[DFT (PBEsol)] CuCo in P-3m1: a = 2.477 Å, unit-cell edge length c = 12.24 Å, theoretical density = 9.379 g cm⁻³, mean nearest-neighbour distance = 2.450 Å, smallest first-neighbour distance of cobalt = 2.423 Å, longest Co–X distance (X = first-shell neighbor) = 2.522 Å
[DFT (PBEsol)] Co₂MnCrZr₂ in Cmcm (remark: doubtful): a = 5.005 Å, lattice constant b = 8.484 Å, unit-cell edge length c = 7.784 Å, theoretical density = 8.184 g cm⁻³, mean nearest-neighbour distance = 2.539 Å, smallest first-neighbour distance of chromium = 2.380 Å
[DFT (PBEsol)] CoGaGe in P4/nmm: a = 3.920 Å, unit-cell edge length c = 5.455 Å, theoretical density = 7.975 g cm⁻³, mean nearest-neighbour distance = 2.449 Å, smallest first-neighbour distance of germanium = 2.434 Å, longest Ge–X distance (X = first-shell neighbor) = 2.978 Å
[r2SCAN meta-GGA] Ti₃Se₅ in C2/c, +2.4% uniaxial strain along [010]: a = 12.17 Å, lattice constant b = 6.386 Å, unit-cell edge length c = 9.386 Å, theoretical density = 5.281 g cm⁻³, mean nearest-neighbour distance = 2.529 Å, smallest first-neighbour distance of selenium = 2.509 Å
[r²SCAN+D3(BJ)] C₁₄H₈N₂ in P2₁, at 1.5 GPa: a = 3.579 Å, mean nearest-neighbour distance = 1.145 Å, smallest first-neighbour distance of hydrogen = 1.076 Å, longest H–X distance (X = first-shell neighbor) = 1.081 Å [measured: C14H8N2 (P21): a = 3.78, b = 11.368, c = 12.089 Å (single crystal, 173 K, single-crystal diffraction, on the paper's own axes)]
[r2SCAN meta-GGA] TiKCs₂F₆ in Fm-3m, -2.25% biaxial strain in the (111) plane: a = 9.041 Å, theoretical density = 4.202 g cm⁻³, mean nearest-neighbour distance = 2.271 Å, smallest first-neighbour distance of titanium = 1.979 Å, longest Ti–X distance (X = first-shell neighbor) = 1.979 Å, strain along the (111) plane normal = 2.647 % [measured: unstrained TiKCs2F6 (Fm-3m): a = 9.115 Å (diffraction)]
[HSE06+D3] C₂H₆N₁₀S₂ in P-1: a = 5.441 Å, lattice constant b = 5.824 Å, unit-cell edge length c = 7.137 Å, theoretical density = 1.819 g cm⁻³, mean nearest-neighbour distance = 1.249 Å, smallest first-neighbour distance of carbon = 1.327 Å
[HSE06 hybrid DFT] BiHgBaNa in F-43m, +0.5% biaxial strain in the (111) plane: a = 8.168 Å, theoretical density = 6.948 g cm⁻³, mean nearest-neighbour distance = 3.503 Å, smallest first-neighbour distance of barium = 3.530 Å, longest Ba–X distance (X = first-shell neighbor) = 3.539 Å, strain along the (111) plane normal = -0.479 %
[DFT (PBEsol)] gadolinium oxychloride in P4/nmm, +3% uniaxial strain along [001]: a = 3.872 Å, unit-cell edge length c = 6.841 Å, theoretical density = 6.758 g cm⁻³, mean nearest-neighbour distance = 2.525 Å, smallest first-neighbour distance of chlorine = 3.053 Å, longest Cl–X distance (X = first-shell neighbor) = 3.872 Å [measured: unstrained GdOCl (P4/nmm): a = 3.95, c = 6.672 Å (powder X-ray diffraction)]
[HSE06 hybrid DFT] ordered Hg₀.₆Zn₀.₄S in I-4m2, -0.5% uniaxial strain along [001]: a = 4.031 Å, unit-cell edge length c = 28.82 Å, theoretical density = 6.333 g cm⁻³, mean nearest-neighbour distance = 2.445 Å, smallest first-neighbour distance of sulfur = 2.375 Å, longest S–X distance (X = first-shell neighbor) = 2.552 Å
[r2SCAN meta-GGA] CrLi₂NaO₄ in I-42m, at 2.5 GPa: a = 4.980 Å, unit-cell edge length c = 6.867 Å, theoretical density = 2.980 g cm⁻³, mean nearest-neighbour distance = 1.847 Å, smallest first-neighbour distance of lithium = 1.942 Å, longest Li–X distance (X = first-shell neighbor) = 1.942 Å
[r2SCAN meta-GGA] inverse perovskite InSc₃N, +1.2% biaxial strain in the (111) plane: a = 4.491 Å, theoretical density = 4.834 g cm⁻³, mean nearest-neighbour distance = 2.428 Å, smallest first-neighbour distance of scandium = 2.246 Å, longest Sc–X distance (X = first-shell neighbor) = 2.246 Å, strain along the (111) plane normal = -0.519 % [measured: unstrained InSc3N (Pm-3m): a = 4.45 Å (powder)]
[r2SCAN meta-GGA] ordered In₀.₅Al₀.₅Te in R-3m: a = 4.141 Å, theoretical density = 5.730 g cm⁻³, mean nearest-neighbour distance = 2.968 Å
[r2SCAN meta-GGA] Mg₂Ca₆CN in P4/mmm: a = 5.091 Å, unit-cell edge length c = 10.13 Å, theoretical density = 1.992 g cm⁻³, mean nearest-neighbour distance = 2.730 Å, smallest first-neighbour distance of magnesium = 3.582 Å, longest Mg–X distance (X = first-shell neighbor) = 3.601 Å
[DFT (PBEsol)] sodium aurate in Cmcm: a = 3.583 Å, lattice constant b = 11.27 Å, unit-cell edge length c = 5.931 Å, theoretical density = 6.986 g cm⁻³, mean nearest-neighbour distance = 2.114 Å
[r2SCAN meta-GGA] Ti2Co3NiSiGe3 in P1, -2% uniaxial strain along [100]: a = 5.076 Å, lattice constant b = 5.192 Å, unit-cell edge length c = 5.646 Å, theoretical density = 7.211 g cm⁻³, mean nearest-neighbour distance = 2.333 Å, smallest first-neighbour distance of titanium = 2.753 Å